Formula & Space group & Case & Functional & Remark & Result & experimental value \\
\hline
orthorhombic Eu3In7Ni2 & #65 & - & PBE+U & - & largest spin moment on one atom 6.750 μB & - \\
tetragonal GdO8V2Y & #119 & - & PBE+U & - & lattice constant a 7.260 Å; lattice constant c 6.388 Å & - \\
zinc-blende SiGe & F-43m & at 6 GPa & LDA & without LO-TO splitting & top optical phonon 438 cm-1 & Si0.5Ge0.5 (diamond-type random alloy, Fd-3m): highest zone-centre phonon 490 cm⁻¹ (film, 300 K, Raman scattering) \\
tetragonal GePd3Y & #99 & under biaxial strain of +2% in the (001) plane & PBE & - & calculated band gap 0.00 eV & - \\
cubic Pd & #225 & - & PBE & - & volume 15.3 Å³/atom & volume 14.75 Å³/atom (diffraction) \\
rhombohedral C2GaSn & #166 & under an applied pressure of 7.5 GPa & LDA & - & density of states within about 0.2 eV of the Fermi level 0.425 states/eV per atom; mean Fermi velocity 6.700 10⁵ m/s & - \\
LaHO2 & P21/m & -3% biaxial strain in the (001) plane & PBEsol & - & volume 12.6 Å³/atom & - \\
monoclinic Al6Co2RhRu3 & #8 & under biaxial strain of -2.4% in the (001) plane & PBEsol & - & longest distance from Co to its first shell of neighbours 2.538 Å; strain normal to the (001) plane 1.581 % & - \\